| Formula | Symmetry | System | experimental value | Method | Remark | Result |
|---|---|---|---|---|---|---|
| Mo2 Ti1 | #164 | - | - | PET-MAD-S 1.6 (machine-learned potential) | - | C44 82.91 GPa; VRH Poisson's ratio 0.324; polycrystalline longitudinal sound velocity 5.688 km/s; polycrystalline shear wave velocity 2.903 km/s; Debye characteristic temperature from elastic data 386.1 K |
| Al1 Ga1 P1 Sb1 | #115 | neutral antisite P on the Ga sublattice, supercell size: 32 atoms | - | HSEsol | - | calculated energy gap between occupied and unoccupied states 0.000 eV |
| W5Mo7 | P2/m | - | - | HSE06 | - | density of states within about 0.4 eV of the Fermi energy 0.407 states/eV per atom |
| Ca1 Ge2 Rh2 | #139 | neutral Ge self-interstitial, supercell size: 25 atoms, reference: pure elements | - | r2SCAN+SOC | doubtful: it includes the strain energy of another functional's geometry | formation energy 3.82 eV |
| CdSnO3 | P21/m | (010) surface, 11.4 Å film | bulk CdSnO3 (Pnma): band gap = 3.0 eV (powder) | r²SCAN | - | calculated bandgap 1.22 eV |
| MgHoSn | I4/mmm | (100) surface, 4.4 Å film | - | GGA-PBEsol | - | vacuum work function 3.48 eV |
| Ag1 S2 Y1 | - | (001)-cut slab, around 12 Å in thickness, indices relative to the ordered structure's axes | - | r²SCAN | - | valence band maximum below the vacuum level 5.64 eV |
| CoAsO4 | Imma | (110) surface, 6.0 Å film | - | r²SCAN | - | valence band maximum below the vacuum level 6.50 eV |